Simulation summary

trigonal HfSn4S4Se6 [P3m1] / optPBE-vdW / median ħω of optical transitions: 3.898 eV
monoclinic TiVRh [P2/c], (001) biaxial strain, ε = -1.5% / DFT (r2SCAN) / density of states within about 0.4 eV of the Fermi energy: 0.956 states/eV per atom / strain energy: 5.660 meV/atom / mean in-plane stress σ_∥ (positive = tensile): -4.240 GPa
cubic V6SnPb [Pm-3] / DFT (r2SCAN) / atomic volume: 15.3 Å^3/atom
α-NbPt3 / DFT (r2SCAN) / lattice constant a: 4.592 angstrom / b-axis lattice constant: 5.572 angstrom / c-axis lattice parameter: 4.897 angstrom / ρ_calc: 17.98 g/cc / ⟨d_NN⟩: 2.780 angstrom; vs measured: a = 4.564, b = 5.534 Å (cell quoted from ICSD 645212, on the paper's own axes)
monoclinic LiH3O2 [C2/m], +1.5% biaxial (001) strain at constant perpendicular cell length / PET-OMat-S+D3(BJ) (machine-learned potential) / strain energy: 1.013 meV/atom / mean in-plane stress σ_∥ (positive = tensile): 1.411 GPa
trigonal Cs2La2SSe3 [P3m1] / DFT (r2SCAN) / atomic volume: 35.5 Å^3/atom
triclinic C5H4N2O3S2 [P-1], at a pressure of 2 GPa / HSE06+D3 / calculated lowest direct band-gap energy E_dir: 3.267 eV
tetragonal Mg2ZrTiO6 [P4/mmm] / AM05+U / m_e*: 0.28 m₀
hexagonal MnPtFe6 [P-6m2] / DFT (PBEsol) (remark: doubtful) / heat of formation: -0.03 eV atom⁻¹
AgCo3CuAl3 [P4mm] / DFT (PBEsol) / atomic volume: 12.8 Å^3/atom
Nb4WCr3N4 [Amm2] / WC (remark: doubtful: it includes the strain energy of another functional's geometry) / heat of formation: -1.01 eV atom⁻¹
YNi4Ga2Al [R-3m] / SevenNet-0 (machine-learned potential) / G_Hill: 26.38 GPa / modulus of elasticity (Hill average): 73.50 GPa / second-order elastic constant C11: 180.7 GPa / second-order elastic constant C12: 111.8 GPa / second-order elastic constant C13: 83.59 GPa / second-order elastic constant C33: 134.9 GPa
rhombohedral zirconium disulfide (ZrS2) [R-3m] / HSEsol / calculated VBM–CBM gap: 1.48 eV; vs measured: ZrS2 (P-3m1): band gap 1.82 eV
tetragonal ordered Hf0.75Zr0.25Fe [P4/mmm] / DFT (r2SCAN) / atomic volume: 15.3 Å^3/atom
Sc3AuGa3Ge2 [P-62m] / DFT (PBEsol) / density of states within about 0.2 eV of the Fermi energy: 0.535 states/eV per atom
hexagonal tin dioxide (SnO2) [P6222] / DFT (PBEsol) / atomic volume: 22.6 Å^3/atom; vs measured: SnO2 (P42/mnm): volume 11.92 Å³/atom (diffraction)
monoclinic CdN3 [P21/c] / vdW-DF-cx / heat of formation: 0.28 eV atom⁻¹
Ge2SeTe [Cm] / r2SCAN-L / calculated lowest direct band-gap energy E_dir: 0.973 eV
tetragonal SnCl2F [I4/mmm], at a pressure of 4 GPa / PBEsol+D3(BJ) (remark: doubtful: the gap is so narrow that the bands may be inverted) / directional harmonic mean hole mass ⟨1/m_h*⟩⁻¹: 0.394 m₀
orthorhombic SnNi2AuIn2 [Cmmm] / DFT (PBEsol) / calculated VBM–CBM gap: 0.00 eV
monoclinic C2H6Zn [P21/c] / DFT-LDA (remark: doubtful) / directional harmonic mean hole mass ⟨1/m_h*⟩⁻¹: 2.518 m₀
CsCl-type cesium bromide / DFT (r2SCAN) / m_e*: 0.32 m₀
trigonal Ta2TiSiC4 [P3m1] / hybrid DFT (HSE06) / atomic volume: 12.8 Å^3/atom
orthorhombic Pd4Ag2Hg [Immm] / r2SCAN+SOC / density of states within about 0.2 eV of the Fermi energy: 0.580 states/eV per atom
cubic Ba3GeO [Pm-3m] / DFT (PBEsol) / B_0: 42 GPa
rhombohedral NbVRu3Si2 [R3m] / hybrid DFT (HSE06) / calculated VBM–CBM gap: 0.68 eV
trigonal potassium hexafluororhenate(IV) (K2ReF6) [P-3m1] / PBEsol+SOC / maximum site-projected spin moment: 2.333 Bohr magnetons / maximum absolute m_orb over all atomic sites: 0.159 Bohr magnetons
monoclinic C10H10Br4N2Pt [C2/m], under +4.5% shear between [001] and [010] / HSE06+D3 / calculated VBM–CBM gap: 1.77 eV
tetragonal Ba2SH2 [I4/mmm] / DFT (PBEsol) / index of refraction at 193 nm: 1.622 / k (193 nm): 1.749 / isotropically averaged refractive index n(λ → ∞): 2.277 / extraordinary minus ordinary refractive index: 0.023
monoclinic Y2Ag2Cd3 [C2/m], at the lattice parameters of Y2Ag2Al3 / DFT (PBEsol) / density of states within about 0.2 eV of the Fermi energy: 0.694 states/eV per atom
rhombohedral Ba6Pd5O15 [R32] / DFT (r2SCAN) / atomic volume: 15.3 Å^3/atom
orthorhombic NiPtCuAl3 [Pmm2] / PET-OMat-S (machine-learned potential) (remark: without LO-TO splitting) / top zone-centre optical mode: 382 cm⁻¹